First-principles data

| formula | space group | case | functional | remark | result | experimental value |
|---|---|---|---|---|---|---|
| orthorhombic CGeSi2 | Pmm2, #25 | - | PBEsol | without LO-TO splitting | highest zone-center phonon frequency 630 cm⁻¹ | - |
| K3TaNb2O9 | Cmmm | +1.6% biaxial strain in the (001) plane, other dimensions held | PBEsol | - | energy relative to the unstrained cell 9.204 meV/atom; mean in-plane stress, positive in tension 7.349 GPa | - |
| hexagonal copper scandium oxide | P6_3/mmc, #194 | same cell size and shape as CuGaO2 | HSE06 | - | calculated band gap 3.4 eV | unstrained CuScO2 (phase not stated): band gap 3.5 eV |
| orthorhombic sodium copper phosphide Na2CuP | Cmcm, #63 | - | PBEsol | - | lattice constant a 8.634 Å; lattice constant b 6.886 Å; lattice constant c 5.178 Å; density 3.031 g/cm³; mean distance to the nearest neighbour 2.576 Å | a = 8.67, b = 6.98, c = 5.3 Å (diffraction, on the paper's own axes) |
| cubic germanium monosulfide | F-43m, #216 | - | PBE | doubtful: so small a gap may close between the k-points | calculated band gap 0.1 eV | GeS (orthorhombic, Pnma): band gap 1.8 eV |
| cubic titanium orthosilicate | F-43m, #216 | same cell size and shape as SnSiO4 | PBE+U | doubtful | hole mass (harmonic mean over directions) 1.799 m_e | - |
| orthorhombic CN4Ti5 | Immm, #71 | - | PBE | - | longest distance from N to its first shell of neighbours 2.155 Å | - |
| monoclinic lithium manganese iron oxide Li5Mn2Fe5O12 | C2, #5 | - | PBE+U | - | volume 10 Å³ per atom | - |
| cubic elemental silver | Fm-3m, #225 | - | EAM (force field) | - | shear modulus (Hill average) 29.86 GPa; Young's modulus (Hill average) 81.77 GPa; elastic constant C11 124.8 GPa; elastic constant C12 93.82 GPa; elastic constant C44 46.27 GPa | shear modulus 30.3 GPa (293 K, isotropic aggregate), Young's modulus 83 GPa (polycrystal, annealed, commercial purity), C11 119 GPa (single crystal), C12 92 GPa (fcc), C44 46 GPa (fcc, single crystal) |
| ScInAl2N4 | Imma | Imma order with 46% unlike pairs | PBEsol | - | formation energy -1.1 eV per atom | - |
| Li2Sc2SiGe3O12 | P1 | - | PBE | - | density 3.664 g/cm³; mean distance to the nearest neighbour 1.785 Å; lattice constant a 5.568 Å; lattice constant b 6.892 Å; lattice constant c 6.972 Å; mean distance from the Sc site to its 6 nearest neighbours 2.135 Å | - |
| tetragonal yttrium hafnium copper silicide YHfCu2Si4 | P4mm, #99 | - | LAK | doubtful: it includes the strain energy of another functional's geometry | formation energy -0.3 eV per atom | - |
| Mg4MnO6 | R-3c | - | PBE+U | - | lattice constant a 8.822 Å; lattice constant c 10.21 Å | - |
| monoclinic ordered Hf1.5Zr1.5O | C2, #5 | - | PBEsol | - | longest distance from O to its first shell of neighbours 2.262 Å | - |
| Sc2YAl3O9 | Cmmm | - | PBE | - | formation energy -3.0 eV per atom | - |
| monoclinic ordered Sc0.75In0.25N | C2/m, #12 | biaxially strained by +0.75% in the (001) plane | PET-OMat-S (machine-learned potential) | - | energy relative to the unstrained cell 1.466 meV/atom; mean in-plane stress, positive in tension 2.622 GPa | - |
| monoclinic rubidium tantalate | C2/m, #12 | +2.4% [010] uniaxial strain | PBEsol | doubtful | hole mass (harmonic mean over directions) 5.259 m_e | - |
| MnGeO3 | R3c | - | PBEsol | - | volume 10 Å³ per atom | MnGeO3 (Pbca): volume 12.20 Å³/atom (diffraction) |
| tetragonal copper zinc tin oxide Cu2ZnSnO4 | P4mm, #99 | - | r²SCAN+D3(BJ) | - | density of states within about 0.2 eV of the Fermi level 0.263 states/eV per atom | - |
| Ge3C | C2/m | - | r²SCAN | without LO-TO splitting | highest zone-center phonon frequency 848 cm⁻¹ | - |
| tetragonal titanium vanadium oxide TiVO4 | I-4m2, #119 | - | CHGNet 0.3.0 (machine-learned potential) | - | volume 12 Å³ per atom | - |
| ordered Sn0.5Ge0.5Se2 | - | 2D sheet | HSE06+D3(BJ) | - | ionization potential 6.2 eV | - |
| Bi | Im-3m | - | MACE-MPA-0 (machine-learned potential) | - | energy relative to the R-3m structure 126.3 meV/atom | - |
| CSi9 | Imm2 | - | PET-OMat-S (machine-learned potential) | - | lowest optical phonon at the zone centre (negative if imaginary) 118.2 cm⁻¹ | - |
| tetragonal lanthanum bismuth aluminum oxide La3BiAl2O9 | P4/mmm, #123 | - | PET-OMat-S (machine-learned potential) | - | volume 13 Å³ per atom | - |
| hexagonal tantalum tungsten selenide TaWSe4 | P-6m2, #187 | same cell size and shape as TaWS4 | rev-vdW-DF2 | - | mean distance to the nearest neighbour 2.538 Å; mean distance from the Se site to its 3 nearest neighbours 2.538 Å | - |
| trigonal HgPb2S2Se | P3m1, #156 | - | PBEsol | - | calculated smallest direct gap 0.452 eV | - |
| ZnSnSb2 | I-42d | +2.4% biaxial strain in the (001) plane | r²SCAN | - | energy relative to the unstrained cell 7.761 meV/atom; mean in-plane stress, positive in tension 1.593 GPa | - |
| monoclinic ordered GaP0.5As0.5 | Cm, #8 | -3% (100) biaxial strain, out-of-plane dimension fixed | r²SCAN | - | mean distance to the nearest neighbour 2.336 Å; shortest distance from P to its first shell of neighbours 2.316 Å; longest distance from P to its first shell of neighbours 2.334 Å | - |
| tetragonal strontium magnesium tungstate | P4/mcc, #124 | - | PBE0 | doubtful: it includes the strain energy of another functional's geometry | energy relative to the I4/m order 109.2 meV/atom | - |
| monoclinic In6P5Sb | Cm, #8 | -0.5% [100] uniaxial strain | GFN1-xTB (tight binding) | - | energy relative to the unstrained cell 0.091 meV/atom; uniaxial stress, positive in tension -0.215 GPa | - |
| trigonal CNTi2 | P-3m1, #164 | +0.75% [0001] uniaxial strain | GFN1-xTB (tight binding) | - | energy relative to the unstrained cell 0.858 meV/atom; uniaxial stress, positive in tension 2.932 GPa | - |